Formula, Space group, System, Method, Remark, Total magnetic moment per atom [μ_B/atom], experiment
Ce2AgAuSn2, P3m1, -, hybrid DFT (HSE06), -, 0.34, -
Mn2MoN, "R3m, #160", -, N12, -, 0.34, -
CaRhF6, R-3m, -, DFT (r2SCAN), -, 0.12, -
H2NiO2, C2/m, -, DFT-LDA, -, 0.00, -
Ni8Zn, "I4/mmm, #139", -1% strain applied along the [110] axis, DFT (PBEsol), -, 0.40, -
Pt3CoCu6Al2, "Cm, #8", -, DFT (PBEsol), -, 0.12, -
GdSF, P4/nmm, -, hybrid DFT (HSE06), -, 2.33, -
ferberite (ferrous tungstate), -, -, SCAN, -, 0.67, -
TaMnRhPt, Pmmm, spins 120° spiral, DFT (PBEsol), -, 0.00, -
Fe6CAs2, "P-31m, #162", external pressure of 10 GPa, DFT (PBEsol), -, 0.96, -
GdF3 (gadolinium(III) fluoride), "P63/m, #176", -, HSEsol, -, 1.75, "GdF3 (Pnma): saturation moment per atom = 1.75 μB (powder, 2 K, VSM magnetometry)"
CuSO4 (cupric sulfate), "I-4, #82", -, DFT (PBEsol), "doubtful: the cells may be in different spin or electronic states, so their differences needn't come from the stated change", 0.17, -
ReNi7, Fm-3m, -, PBEsol+SOC, -, 0.22, -
RaMnWO6, "P312, #149", external pressure of 6 GPa, DFT (r2SCAN), -, 0.33, -
TiTaO4, "P21/c, #14", -, N12, -, 0.17, -
Mn3Au4In, I4/mmm, -, DFT (PBEsol), not the ground state, 1.51, -
Co2Ag3Ir3, "Amm2, #38", lattice fixed to that of Co2Ag3Cu3, HSE03, -, 0.88, -
TaMnPt2, "I4/mmm, #139", -, DFT (PBEsol), -, 0.67, -
Fe5Si, "P4/mmm, #123", -, DFT-LDA, -, 1.80, -
LaIrCoO6, "P312, #149", external pressure of 2 GPa, DFT (PBEsol), -, 0.29, -
Au4MnSe4, "I-42m, #121", lattice fixed to that of Au4MnTe4, DFT (PBEsol), -, 0.36, -
W4Fe5Ge, "P4/mmm, #123", -, DFT (PBEsol), -, 0.69, -
Mg4MnCd3S4Te4, "Cm, #8", +3% strain applied along the [010] axis, DFT (PBEsol), -, 0.31, -
Ag2CuF4, Cmce, -, DFT (r2SCAN), -, 0.14, -